Computed values

Ga4AsP3 (space group #8)
functional: DFT (r2SCAN)
V/N: 20.8 Å³/atom

In3AlAs2P2 (space group P3m1)
functional: PET-OMat-S (machine-learned potential)
V/N: 26.4 Å³/atom

PdSr (space group #166)
functional: vdW-DF-C09
V/N: 31.5 Å³/atom

beta-ZrBaP2O8
functional: DFT (PBEsol)
V/N: 15.0 Å³/atom

Ba3Lu4O9 (space group R32), -1% biaxial strain in the (0001) plane
functional: SevenNet-0 (machine-learned potential)
V/N: 16.1 Å³/atom
measured: unstrained Ba3Lu4O9 (R3): volume 16.24 Å³/atom (diffraction)

MgK2C2O6 (space group #166)
functional: DFT (PBEsol)
V/N: 12.0 Å³/atom

NiAgP (space group #216)
functional: WC
V/N: 14.7 Å³/atom

Zr2Hf4Mg3 (space group #2)
functional: r2SCAN+SOC
V/N: 22.8 Å³/atom

TiSi (space group #123)
functional: DFT-LDA
V/N: 13.7 Å³/atom

Nb3Zr (space group #225)
functional: TPSS
V/N: 18.8 Å³/atom

LiYSe2 (space group P4/mmm)
functional: DFT (r2SCAN)
V/N: 23.0 Å³/atom

BaZn4La (space group F-43m)
functional: hybrid DFT (HSE06)
V/N: 23.6 Å³/atom

Mg3BN3 (space group P4/mmm), +1.2% uniaxial strain along [001]
functional: DFT (PBEsol)
V/N: 10.7 Å³/atom
measured: unstrained Mg3BN3 (P63/mmc): volume 12.46 Å³/atom (diffraction)

Nb11Cu (space group Immm)
functional: r2SCAN+rVV10
V/N: 17.4 Å³/atom

SiPtO4 (space group #10)
functional: AM05
V/N: 9.3 Å³/atom

Nb3TaCu4O12 (space group #5)
functional: DFT (r2SCAN)
V/N: 13.7 Å³/atom

InAg4La (space group #216)
functional: MACE-MPA-0 (machine-learned potential)
V/N: 21.5 Å³/atom

L12 Rh3Ti
functional: DFT (PBEsol)
V/N: 13.7 Å³/atom
measured: volume 13.96 Å³/atom (diffraction)

Ti3S3Se2Te (space group #146), uniaxially strained by +2.4% along [0001]
functional: r2SCAN+D3(BJ)
V/N: 22.0 Å³/atom

SnAu4SiS6 (space group #8)
functional: optB86b-vdW
remark: doubtful: it relaxed to a cell whose proportions differ from the given one's by over 8%
V/N: 23.6 Å³/atom

Mo3Ti5 (space group #65)
functional: DFT (PBEsol)
V/N: 15.7 Å³/atom

SnZrSe4 (space group #10)
functional: r2SCAN+D3(BJ)
V/N: 26.1 Å³/atom

AlInGa2N2As2 (space group Pm)
functional: DFT (r2SCAN)
V/N: 17.3 Å³/atom

AlGa4ScP6 (space group #156)
functional: hybrid DFT (HSE06)
V/N: 21.3 Å³/atom